At the HSE06 hybrid DFT level, Pb4Ga4GeS12 [P-421c] (+2.4% biaxial strain in the (001) plane) shows a computed smallest direct gap of 3.378 eV, an energy relative to the unstrained cell of 4.833 meV/atom and a mean in-plane stress, positive in tension of 1.235 GPa. Measurements on unstrained Pb4Ga4GeS12 (P-421c) find a band gap of 2.28 eV (optical absorption edge).
At the HSE06+D3(BJ) level, Lu2SeO5 [#39] (constrained to the Bi2SeO5 lattice) shows a computed smallest direct gap of 5.522 eV.